Computed values

Q: What does DFT (PBEsol) give for Co3Fe3Cu2 (Cmmm) (remark: without LO-TO splitting)?
A: The top optical phonon is 297 cm⁻¹.

Task: estimate the DFT (r2SCAN) result for Mg6TiO8 (Fm-3m) (+2% uniaxial strain along [001]) (remark: without LO-TO splitting).
Answer: top optical phonon 668 cm⁻¹

Q: What does PET-OMat-S (machine-learned potential) give for PdIr3GeSi3 (R3) (remark: without LO-TO splitting)?
A: The top optical phonon is 306 cm⁻¹.

Task: estimate the hybrid DFT (HSE06) result for NbAlN (P4/nmm) (remark: without LO-TO splitting).
Answer: top optical phonon 540 cm⁻¹

Q: What does DFT (PBEsol) give for ordered Hg0.5Mg0.5Se (R3m) (remark: without LO-TO splitting)?
A: The top optical phonon is 270 cm⁻¹.

Task: estimate the DFT-LDA result for C2N2Se (Cmce) (at 8 GPa) (remark: without LO-TO splitting).
Answer: top optical phonon 2259 cm⁻¹

Task: estimate the DFT (PBEsol) result for In2SnO (P63/mmc) (remark: without LO-TO splitting).
Answer: top optical phonon 155 cm⁻¹

Q: What does DFT (PBEsol) give for BaFI (P4/nmm) (on the lattice of BaFBr) (remark: without LO-TO splitting)?
A: The top optical phonon is 277 cm⁻¹.

Task: estimate the DFT (PBEsol) result for TaPt2Ni (Pmmn) (remark: without LO-TO splitting).
Answer: top optical phonon 209 cm⁻¹

Task: estimate the PET-MAD-S 1.6 (machine-learned potential) result for Cd4Sb2S (I4/mmm) (remark: without LO-TO splitting).
Answer: top optical phonon 250 cm⁻¹

Task: estimate the PET-OMAD-S (machine-learned potential) result for BeSnGe2P4 (I-4) (remark: without LO-TO splitting).
Answer: top optical phonon 545 cm⁻¹

Q: What does DFT (r2SCAN) give for hexagonal diamond Si (P63/mmc) (remark: without LO-TO splitting)?
A: The top optical phonon is 514 cm⁻¹.
In the lab, it shows a highest zone-centre phonon of 516 cm⁻¹ (4-layer polytype, powder, Raman at room temperature).

Q: What does BEEF-vdW give for Ti2SiBiTe2 (P-4m2) (remark: without LO-TO splitting)?
A: The top optical phonon is 263 cm⁻¹.

Q: What does hybrid DFT (HSE06) give for ZnTaNi2 (P4/mmm) (remark: without LO-TO splitting)?
A: The top optical phonon is 242 cm⁻¹.

Q: What does DFT (PBEsol) give for ScHfNi4Al2 (P-6m2) (remark: without LO-TO splitting)?
A: The top optical phonon is 360 cm⁻¹.

Task: estimate the MACE-MPA-0 (machine-learned potential) result for LaCuGe (P-6m2) (+1.5% biaxial strain in the (0001) plane) (remark: without LO-TO splitting).
Answer: top optical phonon 169 cm⁻¹

Q: What does hybrid DFT (HSE06) give for Na2Mo2O7 (P-1) (remark: without LO-TO splitting)?
A: The top optical phonon is 1020 cm⁻¹.

Task: estimate the HSE06+D3(BJ) result for C18H8N4O2 (P21/c) (at 1 GPa) (remark: without LO-TO splitting).
Answer: top optical phonon 3252 cm⁻¹

Task: estimate the SevenNet-l3i5 (machine-learned potential) result for CuSnF6 (I4/m) (remark: without LO-TO splitting).
Answer: top optical phonon 566 cm⁻¹

Q: What does SevenNet-l3i5 (machine-learned potential) give for CaLa2O4 (Cmcm) (remark: without LO-TO splitting)?
A: The top optical phonon is 498 cm⁻¹.

Q: What does DFT (PBEsol) give for wurtzite ZnS (P63mc) (+3% biaxial strain in the (11-20) plane) (remark: without LO-TO splitting)?
A: The top optical phonon is 314 cm⁻¹.
Experiment gives unstrained ZnS (F-43m) a highest zone-centre phonon of 276.9 cm⁻¹ (inelastic neutron scattering at room temperature).

Q: What does DFT (PBEsol) give for MgTaCo6 (P4/mmm) (remark: without LO-TO splitting)?
A: The top optical phonon is 374 cm⁻¹.

Task: estimate the PET-OMAD-S (machine-learned potential) result for Ag2HgSiS3Te (Cm) (remark: without LO-TO splitting).
Answer: top optical phonon 492 cm⁻¹

Q: What does SevenNet-0 (machine-learned potential) give for YCu3B2 (P6/mmm) (remark: without LO-TO splitting)?
A: The top optical phonon is 532 cm⁻¹.

Q: What does PET-OMat-S (machine-learned potential) give for Hf4Se3S (C2) (remark: without LO-TO splitting)?
A: The top optical phonon is 300 cm⁻¹.

Q: What does PET-OMat-S (machine-learned potential) give for CoCuAl2 (I4/mmm) (remark: without LO-TO splitting)?
A: The top optical phonon is 341 cm⁻¹.

Q: What does PET-OMat-S (machine-learned potential) give for Ir8AgAu (P2/m) (remark: without LO-TO splitting)?
A: The top optical phonon is 216 cm⁻¹.

Q: What does PET-OMat-S (machine-learned potential) give for Co2Rh3NiAl6 (Pm) (remark: without LO-TO splitting)?
A: The top optical phonon is 403 cm⁻¹.

Q: What does PET-MAD-S 1.6 (machine-learned potential) give for Ti2PSn (P63/mmc) (remark: without LO-TO splitting)?
A: The top optical phonon is 428 cm⁻¹.

Task: estimate the MACE-MPA-0 (machine-learned potential) result for Ta3Cu2 (I4/mmm) (remark: without LO-TO splitting).
Answer: top optical phonon 170 cm⁻¹

Task: estimate the PET-MAD-S 1.6 (machine-learned potential) result for CaLiGa3 (I-4m2) (remark: without LO-TO splitting).
Answer: top optical phonon 369 cm⁻¹

Task: estimate the DFT (PBEsol) result for NiAu5In4 (C2/m) (remark: without LO-TO splitting).
Answer: top optical phonon 203 cm⁻¹